formula; space group; system; experimental value; functional; remark; highest spin moment of any atom [μB]
orthorhombic Cr₂RuBC; Pnnm; -; -; DFT (PBE); -; 0.000
tetragonal BaCoPdAs₂; I4̄m2; -; -; PW91; "not the ground state; doubtful"; 1.246
FeGaO2Br2; -; sheet, on the lattice of FeGaO2Cl2; -; PBE+U; -; 4.084
orthorhombic EuPt₂Ge; Pnma; -; -; PBE+U; -; 6.700
hexagonal Ti₃ReS₈; P6̄m2; -; -; PBE+D3(BJ); -; 0.142
cubic LaVO₃; Pm3̄m; pressure: 2 GPa; LaVO3 (phase not stated) at ambient pressure: ordered moment 1.3 μB (for V, C-type antiferromagnetic phase, approximate); HSE06 hybrid DFT; -; 1.803
rhombohedral Ir₃VO₆; R3; -; -; DFT-LDA; -; 1.516
cubic Cu₄FeF₇; F4̄3m; -; -; r2SCAN meta-GGA; -; 4.120
monoclinic Na₂Cr₂B₂O₇; P2₁/m; -; -; r2SCAN meta-GGA; -; 2.890
orthorhombic Mn₆OF₁₁; Amm2; -; -; PBE+U; -; 4.690
Li5NiSi2O8; C2; -; -; PBE+U; -; 2.100
Mn5FeGa2O12; Cm; -; -; r2SCAN meta-GGA; -; 3.840
calcite-type FeCO₃; -; magnetic moments reversed on every other (0001) plane; FeCO3 (calcite type, R-3c): ordered moment 5 μB (for Fe, neutron diffraction); HSE03; -; 3.521
rhombohedral MnSe; R3̄m; (0001)-plane biaxial strain: -1.5%; -; AM05+U; -; 4.453
O3-KCrS₂; -; -; ordered moment 3.04 μB (powder, for Cr, neutron diffraction); WC; -; 2.794
α-MnTe; P6₃/mmc; uniaxial strain ∥ [0001]: -1.5%; unstrained MnTe (hexagonal NiAs type, P63/mmc): ordered moment 4.8 μB (for Mn, neutron diffraction); r2SCAN meta-GGA; -; 4.241